PBEsol predicts that the (100) surface of Sr2HfZrO6 in I4/m (11.5 Å film) has a CBM depth below vacuum of 2.17 eV.
LAK gives BiSbSeTe2 in Cm (remark: doubtful: it includes the strain energy of another functional's geometry) a formation enthalpy of -0.15 eV/atom.
LDA gives a (112̄0)-oriented surface of trigonal In₂GaSbAs₂ in P3m1, trigonal (t_film = 4.4 Å) a CBM depth below vacuum of 4.03 eV.
WC predicts that ZnCdNi4O8 in F-43m (remark: doubtful: it includes the strain energy of another functional's geometry) has a formation enthalpy of -1.01 eV/atom.
PBEsol gives the neutral hafnium vacancy (VHf) (site 2 of 2) in rhombohedral Al₄Hf₃C₆ in R3̄m, rhombohedral (52-site supercell) an average nearest-neighbor outward relaxation at the defect site of 0.090 angstrom and a maximum host-atom displacement of 0.090 angstrom.
SCAN predicts that a (100)-oriented surface of monoclinic ordered Mg₀.₈Zn₀.₂O in C2/m, monoclinic (t_film = 12.9 Å) (remark: doubtful: it includes the strain energy of another functional's geometry) has a surface energy σ of 3.32 J/m^2.
PET-OMat-S (machine-learned potential) gives monoclinic NbWS₄ in Cm, monoclinic (remark: doubtful: it includes the strain energy of another functional's geometry) a formation enthalpy of -0.91 eV/atom.
MACE-MPA-0 (machine-learned potential) gives a (100)-oriented surface of tetragonal In₂GaSb₃ in I4̄m2, tetragonal (t_film = 4.6 Å) a surface energy σ of 0.34 J/m^2.
PBEsol predicts that Cs4NCl in P-43m has a calculated gap between the highest occupied and lowest unoccupied levels of 0.000 eV.
MACE-MPA-0 (machine-learned potential) gives Y3LuO6 in Cm a formation enthalpy of -3.67 eV/atom.
MACE-MPA-0 (machine-learned potential) gives tetragonal BNbS₄ in I4₁/amd, tetragonal a formation enthalpy of -0.56 eV/atom.
LDA gives a sheet of In4Se3S in C2/m (1 layer) (remark: doubtful: it includes the strain energy of another functional's geometry) a formation enthalpy of -0.46 eV/atom.
LDA predicts that Cs substituting for K in K3B2Nb3O12 in P31m (1 in 6) (remark: doubtful: it includes the strain energy of another functional's geometry) has a substitutional energy of 0.09 eV.
AM05 gives a (001)-oriented surface of KCl (t_film = 18.7 Å) (remark: doubtful) a CBM depth below vacuum of 2.27 eV. In the lab, KCl (Fm-3m) shows an electron affinity of 0.413 eV.
PBE predicts that a (100)-oriented surface of beta-NaFeO2-type ZnGeN₂ (t_film = 5.5 Å) has a surface energy σ of 1.35 J/m^2.
PBEsol predicts that a (100)-oriented surface of tetragonal CrNbO₄ in I4̄m2, tetragonal (t_film = 5.8 Å) has a calculated VBM–CBM gap of 0.00 eV. In experiments on bulk CrNbO4 (alloy, P42/mnm), the band gap is 2.39 eV (UV-vis diffuse reflectance).
WC predicts that a (110)-oriented surface of tetragonal Ru₂PtNi in P4mm, tetragonal (t_film = 7.6 Å) has a work function Φ of 5.20 eV.
PBEsol predicts that antimony replacing silicon (SbSi) in trigonal ordered Sn₀.₃₇₅Si₀.₁₂₅Ge₀.₅ in P3m1, trigonal (on 1 of 4 sublattice sites) (remark: doubtful) has a net spin magnetization integrated over the cell of 0.134 μB and a largest on-site spin moment of 0.006 μB.
PBEsol predicts that monoclinic HfMoO₅ in Pm, monoclinic has a unit-cell parameter a of 3.913 angstrom, a unit-cell edge length b of 3.762 angstrom, a c-axis lattice parameter of 6.454 angstrom, a ρ_calc of 6.263 g cm⁻³, a ⟨d_NN⟩ of 1.878 angstrom and a mean separation ⟨d⟩ between molybdenum and its 6 closest neighbors of 1.919 angstrom.
LDA predicts that Ga substituting for Hg in CdHgTe2 in P3m1 (1 in 9) has a unit-cell parameter a of 4.564 angstrom, a c-axis lattice parameter of 7.390 angstrom, a mean dopant-site bond length (CN = 4) of 2.673 angstrom and a per-atom volume change ΔV/V_0 of -0.309 %.
PBEsol+D3(BJ) predicts that a (112̄0)-oriented surface of rhombohedral RbAsF₆ in R3̄, rhombohedral (t_film = 7.6 Å) has a VBM depth below vacuum of 9.43 eV.
PBE gives tetragonal ordered Hf₀.₅Zr₀.₅O₂ in P4̄m2, tetragonal a calculated largest energy gap near the Fermi level of 4.286 eV and a calculated gap between the highest occupied and lowest unoccupied levels of 4.286 eV.
SevenNet-0 (machine-learned potential) gives tetragonal ZrGeO₄ in I4̄m2, tetragonal an atomic volume of 13.0 A^3/atom. In the lab, ZrGeO4 (I41/a) shows a volume of 10.41 Å³/atom (diffraction).
PBEsol gives a neutral Hf vacancy (8-fold site) in Hf2SnSiO8 in I-4m2 (24-atom cell) a calculated largest energy gap near the Fermi level of 2.192 eV and a calculated gap between the highest occupied and lowest unoccupied levels of 0.954 eV.
PBEsol predicts that hexagonal Rh₆B₂Sn₅ in P6̄2m, hexagonal has a unit-cell parameter a of 6.580 angstrom and a c-axis lattice parameter of 5.548 angstrom. In experiments on it, a = 6.548, c = 5.573 Å (diffraction).
LDA predicts that the (110) surface of CuSnP2 in I-42d (7.9 Å film) has a calculated VBM–CBM gap of 0.00 eV.
SevenNet-0+D3(BJ) (machine-learned potential) gives vanadium replacing tungsten (site 2 of 3) in monoclinic ordered W₀.₅Mo₀.₅Si₂ in P2, monoclinic (on 1 of 6 sublattice sites) a substitutional energy of -0.32 eV.
PBEsol predicts that the neutral oxygen vacancy (VO) (site 3 of 4) in monoclinic ordered Ba₀.₅Sr₀.₅TiO₃ in Pm, monoclinic (30-site supercell) (remark: doubtful: the moment doesn't fit the electron count, so bands are partly filled on this k-mesh) has a net spin magnetization integrated over the cell of 0.824 μB and a largest on-site spin moment of 0.067 μB.
PBEsol predicts that tetragonal MgNb₂O₆ in P4̄2₁m, tetragonal has a unit-cell parameter a of 4.716 angstrom and a c-axis lattice parameter of 9.299 angstrom.
optB86b-vdW predicts that germanium replacing bismuth (GeBi) (site 2 of 2) in tetragonal Ga₄Bi₃Sb in I4mm, tetragonal (on 1 of 12 sublattice sites) (remark: doubtful) has a N(E) within ~0.4 eV of E_F of 0.350 states/eV per atom.
PET-OMat-S (machine-learned potential) gives monoclinic CsInTe₃ in P2₁/c, monoclinic a G_VRH of 2.73 GPa and a Young's modulus E in the Hill approximation of 7.03 GPa.
r2SCAN gives Ga substituting for Si in Mg2SiGeO6 in R3 (1 in 4) a unit-cell parameter a of 4.881 angstrom, a c-axis lattice parameter of 13.67 angstrom, a mean dopant-site bond length (CN = 6) of 1.971 angstrom and a per-atom volume change ΔV/V_0 of 2.089 %.